Within r2SCAN, Mo3Si4 [I4/mmm] is found to have a bulk elastic modulus of 227 GPa.

Within r2SCAN, Li7Ti5O12 [C2/m] is found to have a bulk elastic modulus of 127 GPa.

Within r2SCAN, cubic K2SiF6 [Fm-3m] is found to have a bulk elastic modulus of 25 GPa.

Within r2SCAN, MnRh2O4 [Fd-3m] is found to have a bulk elastic modulus of 190 GPa.

Within r²SCAN+U, PdCr2O6 [Pnnm] is found to have a bulk elastic modulus of 169 GPa.

Ag2Au2In [C2/c] was studied in r2SCAN, where its bulk elastic modulus equals 109 GPa.

Experimentally, Nd2Sn2O7 (Fd-3m) has a bulk modulus of 199.2 GPa (powder, ultrasonic resonance). Within r2SCAN, Nd2Sn2O7 [Fd-3m] is found to have a bulk elastic modulus of 181 GPa.

Within r²SCAN+rVV10, CNS2F5 [P-1] is found to have a bulk elastic modulus of 11 GPa.

Within r2SCAN, CaScSb [I4/mmm] is found to have a bulk elastic modulus of 52 GPa.

MnF3 [C2/c] was studied in r²SCAN+U, where its bulk elastic modulus equals 26 GPa.

Ra3SrN2F2 [Cm] was studied in r2SCAN, where its bulk elastic modulus equals 47 GPa.

In experiments on FeO (wustite, Fm-3m), the bulk modulus is 152.3 GPa. Within r2SCAN, iron(II) oxide [P-1] is found to have a bulk elastic modulus of 191 GPa.

Measurements on MgTiO3 (R-3) find a bulk modulus of 161 GPa (single crystal, high-pressure single-crystal X-ray diffraction). Within r2SCAN, geikielite (MgTiO3) [R-3] is found to have a bulk elastic modulus of 179 GPa.

Within r2SCAN, Li2SbSe3 [P-1] is found to have a bulk elastic modulus of 16 GPa.

Be4Te3Se [I-42m] was studied in r²SCAN+rVV10, where its bulk elastic modulus equals 65 GPa.

TiCuSi [Pnma] was studied in r2SCAN, where its bulk elastic modulus equals 161 GPa.

Within r²SCAN+rVV10, BaCdS2 [Pnma] is found to have a bulk elastic modulus of 47 GPa.

Within r²SCAN+rVV10, chalcopyrite BeSiP2 is found to have a bulk elastic modulus of 101 GPa.

Co2Sc2O3Se2 [Immm] was studied in r2SCAN, where its bulk elastic modulus equals 116 GPa.

Sr3OTe2 [C2/c] was studied in r2SCAN, where its bulk elastic modulus equals 37 GPa.

Within r2SCAN, Ta3Nb2B6 [Amm2] is found to have a bulk elastic modulus of 296 GPa.

Heusler ScPd2In [Fm-3m] was studied in r²SCAN+rVV10, where its bulk elastic modulus equals 138 GPa.

In the lab, Ti2GaN (P63/mmc) shows a bulk modulus of 189 GPa (powder, synchrotron XRD in a diamond anvil cell to 50 GPa). MAX-phase Ti2GaN was studied in PBEsol, where its bulk elastic modulus equals 172 GPa.

Within r2SCAN, FeCo2 [P4/mmm] is found to have a bulk elastic modulus of 200 GPa.

K2Ni3F8 [C2/m] was studied in r²SCAN+U, where its bulk elastic modulus equals 52 GPa.

Within r2SCAN, Fe3Co4Ge2 [P-3m1] is found to have a bulk elastic modulus of 180 GPa.

Within r2SCAN, sodium yttrium bromide [P21/c] is found to have a bulk elastic modulus of 19 GPa.

Within PBEsol, YCr2B6 [Immm] is found to have a bulk elastic modulus of 246 GPa.

YNb2O5N [P1] was studied in r2SCAN, where its bulk elastic modulus equals 153 GPa.

HfVF6 [Fm-3m] was studied in r²SCAN+U, where its bulk elastic modulus equals 83 GPa.

Within r2SCAN, Ca2Cu2Si [C2/c] is found to have a bulk elastic modulus of 61 GPa.

Within r²SCAN+D4, C6ON4 [P21/c] is found to have a bulk elastic modulus of 6 GPa.